Computed values

Ca4N2BrF [Pm] by HSE06 → computed minimum direct band gap 2.75 eV
Sr3(BO3)2 [R-3c] by r²SCAN → computed minimum direct band gap 5.21 eV
CuV5O12 [C2] by HSE06 → computed minimum direct band gap 1.77 eV, volumetric mass density 3.48 g/cm³, energy above the lowest-energy combination of other phases 32 meV per atom
Hf2TiO6 [P42/mnm] by HSE06 → computed minimum direct band gap 4.36 eV
RbBS2 [R-3c] by HSE06 → computed minimum direct band gap 3.83 eV, computed band-gap energy (incl. SOC) 3.83 eV
Ba4Bi2O [I4mm] by HSE06 → computed minimum direct band gap 1.07 eV
BaSr2MgSi2O8 [P-3m1] by HSE06 → computed minimum direct band gap 6.83 eV
Sr3GeO [Pnma] by HSE06 → computed minimum direct band gap 0.73 eV
AgInSiS4 [I-4] by HSE06 → computed minimum direct band gap 3.29 eV, volumetric mass density 3.68 g/cm³, energy above the lowest-energy combination of other phases 4 meV per atom
Na3VO4 [Pmn21], treated as non-magnetic by r2SCAN+U+rVV10 → computed minimum direct band gap 4.57 eV
Cu2InAlSe4 [I-4] by HSE06 → computed minimum direct band gap 1.47 eV, computed band-gap energy (incl. SOC) 1.39 eV
Pb3TiO5 [P21] by r2SCAN+rVV10 → computed minimum direct band gap 3.20 eV
MgCuAs [P4/nmm] by r²SCAN → computed minimum direct band gap 0.13 eV
La2Pd2O5 [P42/m] by HSE06 → computed minimum direct band gap 2.98 eV, computed band-gap energy (incl. SOC) 2.86 eV
BaAlO(BO3) [P-6] by HSE06 → computed minimum direct band gap 6.31 eV
thortveitite-type Sc2Ge2O7 [C2/m] by HSE06 → computed minimum direct band gap 6.31 eV
Sr2MnSi2O7 melilite by HSE06 → computed minimum direct band gap 4.32 eV
ZnHfO3 [R-3c] by HSE06 → computed minimum direct band gap 5.28 eV
BaYF5 [C2/c] by HSE06 → computed minimum direct band gap 9.58 eV
AgCrSe2 [R3m] by HSE06 → computed minimum direct band gap 1.92 eV, computed band-gap energy (incl. SOC) 1.10 eV [experiment: band gap 0.5 eV (ordered layered phase, single crystal, optical conductivity from reflectivity); AgCrSe2 (R3m): smallest direct gap 0.84 eV (film, 100 nm, optical absorption edge)]
Sr3Ga2O6 [R-3] by r2SCAN0 → computed minimum direct band gap 5.58 eV, volumetric mass density 4.71 g/cm³, energy above the lowest-energy combination of other phases 45 meV per atom
Ba2ZnO3 [C2/c] by HSE06 → computed minimum direct band gap 4.42 eV
SrSiN2 [P21/c] by HSE06 → computed minimum direct band gap 4.22 eV, computed band-gap energy (incl. SOC) 4.08 eV [experiment: band gap 4.2 eV (powder, diffuse reflectance), optical gap 4.2 eV (roughly, at an unstated temperature)]
Mg6TiO8 [Fm-3m] by HSE06 → computed minimum direct band gap 5.51 eV